We ran GGA-PBE on Zr2As3PS12 in Pm and found that its mean electron effective mass is 0.84 m_e.
We ran GGA-PBE on a Ta atom occupying a Mo lattice site in MoCr2Si6 in C222 (substituted fraction x = 1/4) and found that its lattice constant a is 4.537 Å, its lattice constant b is 7.798 Å, its lattice constant c is 6.442 Å, its mean distance from the doped site to its 10 nearest neighbours is 2.604 Å and its change in volume per atom is 0.895 %.
We ran PBE0@PBE on a 2D slab of tungstenite (WS2) in P63/mmc (1-layer) and found that its electron affinity is 3.21 eV. Measurements on WS2 (R3m) find an electron affinity of 3.62 eV (film, 1 layer, inverse photoemission with UPS).
We ran GGA-PBE on a C atom occupying a N lattice site in Ti2NBr in P-6m2 (biaxially strained by -1% in the ordered crystal's own (0001) plane, 1 out of 9) (remark: doubtful: it includes the strain energy of another functional's geometry) and found that its substitution energy is 1.69 eV.
When the (11-20) MoRu surface in P-6m2 (5.5 Å slab) is calculated with r²SCAN, the density of states within about 0.2 eV of the Fermi level is 1.036 states/eV per atom.
We ran r²SCAN on Si3As4 in P-43m and found that its volume is 21.6 Å³/atom.
We ran r2SCAN+rVV10 on a neutral Si vacancy (site 2 of 5) in Sn3Si5 in R3m (32-atom cell, Si-rich) (remark: doubtful: it includes the strain energy of another functional's geometry) and found that its formation energy is 2.11 eV.
When a 2D slab of orthorhombic PdS2 in Pbca (1-layer) is calculated with rev-vdW-DF2, the cleavage energy is 0.42 J/m2.